NH4LiPO3F (P21/c): theory against experiment

Volume. Calculations give 8.64 Å³/atom with r2SCAN+rVV10. Experiment gives 9.00 Å³/atom (diffraction).